DFT results

When C₂SiTa (P3m1) is calculated with PET-OMAD-S (machine-learned potential) (remark: without LO-TO splitting), the maximum zone-center phonon frequency (no LO-TO splitting) is 791 cm⁻¹.
When rock-salt germanium carbide is calculated with PET-OMat-S (machine-learned potential) (remark: without LO-TO splitting), the maximum zone-center phonon frequency (no LO-TO splitting) is 201 cm⁻¹.
When ordered Ta₀.₅Nb₀.₅VO₅ (P4) is calculated with PET-OMAD-S (machine-learned potential), the lowest zone-center optical phonon frequency (negative if imaginary) is 29.30 cm⁻¹.
We ran PBEsol on calcium magnesium antimonide (CaMg₂Sb₂) (P3̄m1) (lattice fixed to that of CaMg₂Bi₂) and found that its theoretical band-gap energy is 0.72 eV.
When the Ga-Al compound GaAl₂ (I4/mmm) (-0.8% strain applied along the [100] axis) is calculated with PBE (remark: doubtful: the k-mesh, or the interpolation on it, may be too coarse), the DOS within ~0.2 eV of E_F is 0.341 states/eV per atom and the mean magnitude of the group velocity on the Fermi surface is 13.31 10⁵ m/s.
We ran optB86b-vdW on a free-standing 2D crystal of tungsten molybdenum rhenium selenide (WMo₂ReSe₈) and found that its work function φ is 4.21 eV.
When alpha-trizinc diphosphide (P4₂/nmc) ((001) in-plane biaxial strain of +2%) is calculated with PET-OMat-S+D3(BJ) (machine-learned potential), the strain energy E_s is 4.496 meV per atom and the average in-plane stress (tensile positive) is 1.934 GPa.
We ran PET-OMAD-S (machine-learned potential) on Al3Sn (P63/mmc) and found that its volume per atom is 18.9 Å3/atom.
We ran PBE on a free-standing 2D crystal of gold indium telluride (AuInTe₂) (remark: doubtful; without LO-TO splitting) and found that its maximum zone-center phonon frequency (no LO-TO splitting) is 163 cm⁻¹.
We ran AM05 on chromium(III) vanadate (Pmn2₁) (lattice fixed to that of CrNbO₄) and found that its DOS within ~0.4 eV of E_F is 0.478 states/eV per atom and its max. atomic spin moment m_s is 2.267 μ_B. Measurements on unstrained CrVO4 (CrVO4 type, Cmcm) find an ordered moment of 2.1 μB (for Cr, neutron diffraction).
We ran PBE on β-YDS (C2/m) ((100) in-plane biaxial strain of +1.6%) and found that its electron band mass is 0.52 m_e.
When ordered Mg₀.₂₅Cd₀.₅Zn₀.₂₅Te (Pm) (at 4.5 GPa) is calculated with PBE0@PBE, the theoretical direct band gap is 2.769 eV.
When metallic silver (Fm3̄m) (+2.4% strain applied along the [110] axis) is calculated with SCC-DFTB (tight binding), the volume per atom is 19.3 Å3/atom. When unstrained Ag (Fm-3m) is measured, the volume is 17.06 Å³/atom (diffraction).
We ran PBEsol on PbGeTi2O6 (P4/mmm) and found that its formation energy is -2.22 eV/atom.
We ran PBE+D3(BJ) on PdTeSe (P3m1) (+2% biaxial strain in the (11-20) plane, other dimensions held) and found that its DOS within ~0.2 eV of E_F is 0.489 states/eV per atom, its strain energy E_s is 7.387 meV per atom and its average in-plane stress (tensile positive) is 2.887 GPa.
We ran PBE on 2H-SiC (P63mc) (started as wurtzite) (remark: doubtful: it includes the strain energy of another functional's geometry) and found that its energy per atom referenced to form 1 in space group P63mc is 4.66 meV per atom.